DFT results

MoTi₃N₄ [#166], +2% biaxial strain in the (0001) plane by r2SCAN => strain normal to the (0001) plane -1.764 %
GaAgU [#194] by r2SCAN => volume 20 Å³/atom
Fe3Si [Fm-3m] by r2SCAN => density of states within about 0.2 eV of the Fermi level 0.712 states/eV per atom, mean Fermi velocity 4.115 10⁵ m/s, spin polarisation near the Fermi level -41.11 %, shear modulus (Hill average) 51.76 GPa, Young's modulus (Hill average) 141.3 GPa, elastic constant C11 187.6 GPa [lab value: shear modulus = 88 GPa (experimental value quoted from Rausch and Kayser), Young's modulus = 228 GPa (experimental value quoted from Rausch and Kayser), C11 = 232 GPa (single crystal, 293 K, ultrasonic)]
Ni₃Pd₃Co₂ [#6] by HSE06 => magnetic moment 1.0 μB/atom
Zn₄Mg₃Te₇ [#8] by PBEsol => electron effective mass 0.12 m_e
PbZnTe2 [R3m], +2% biaxial strain in the (0001) plane by HSE06+D3 => volume 36 Å³/atom
Y₂S₃ [#70], +2% biaxial strain in the (001) plane by PBEsol => volume 26 Å³/atom [lab value: unstrained Y2S3 (P21/m): volume = 23.57 Å³/atom (293 K, diffraction)]
ScGaB2O6 [R-3] by PBEsol => volume 9 Å³/atom